Computed values

Formula  Space group  System  Method  Remark  Result  experiment
MnAs  P6_3/mmc, No. 194  in the unit cell of MnSb  DFT (PBE)  -  mean NN distance 2.736 Å; avg. NN distance at the As site (6 neighbors) 2.736 Å  -
In4AlAs3Sb2  Cm, No. 8  -  PET-OMat-S (machine-learned potential)  without LO-TO splitting  highest phonon wavenumber at q = 0 (without LO–TO splitting) 316 cm^-1  -
CuAu-I ordered InGaAs2  -  +3% strain along [110], no Poisson relaxation  DFT (PBEsol)  -  mean NN distance 2.538 Å; shortest Ga–neighbor distance in the first coordination shell 2.506 Å; distance from gallium to the furthest atom in its first coordination sphere 2.506 Å  -
TaNbP2  C2/m, No. 12  -  DFT (LDA)  -  formation energy per atom -0.65 eV/atom  -
NiS  Fm-3m, No. 225  biaxial ε∥ = -1%, (001) plane  revPBE  -  mean atomic volume 13.2 Å³/atom  unstrained NiS (R3m): volume 14.02 Å³/atom (diffraction)
MnCoGa2  I4/mmm, No. 139  -2.25% strain along [001], no Poisson relaxation  DFT (PBE)  -  density of states N(E) averaged over approximately EF ± 0.4 eV 0.679 states/eV per atom; largest atomic spin magnetic moment 2.544 Bohr magnetons  -
CdZnP4  F222, No. 22  -  DFT (PBE)  -  minimum optical phonon frequency ω_min at the Γ point (imaginary modes negative) 60.16 cm^-1  -
V3Rh  Pm-3n  -  SevenNet-0 (machine-learned potential)  -  mean atomic volume 13.6 Å³/atom  volume 13.54 Å³/atom (diffraction)
Cd2TeSe  P-4m2, No. 115  biaxial ε∥ = -3%, (001) plane  CHGNet 0.3.0 (machine-learned potential)  without LO-TO splitting  highest phonon wavenumber at q = 0 (without LO–TO splitting) 139 cm^-1  -
CaSeO4  Cmcm  -  MACE-MPA-0 (machine-learned potential)  -  formation energy per atom -1.82 eV/atom  CaSeO4 (phase not stated): formation enthalpy -265.25 kcal/mol (298 K)
Rb2BaZnF6  P4/mmm, No. 123  -  rSCAN  -  theoretical Eg (direct) 4.718 eV  -
anatase-type SnO2  I4_1/amd, No. 141  +2.4% biaxial strain parallel to (001), zero out-of-plane strain  GW (G0W0 from PBE)  -  theoretical Eg 2.60 eV  unstrained SnO2 (P42/mnm): band gap 3.54 eV
CdBr2  -  2D sheet, in the unit cell of HgBr2  PBE+D3(BJ)  -  E_vac − E_CBM 3.70 eV  -
ScBiFe2O6  R3, No. 146  ferromagnetic order  RPBE  -  magnetic moment 1.00 Bohr magnetons per atom  -
LaYLu2O6  Pm, No. 6  +1% uniaxial strain parallel to [100]  DFT (PBE)  -  effective mass of electrons 0.56 m_e  -
B2 NiAl  -  biaxial ε∥ = -0.75%, (001) plane  EAM (force field)  -  mean atomic volume 11.3 Å³/atom  unstrained NiAl (Pm-3m): volume 11.96 Å³/atom (diffraction)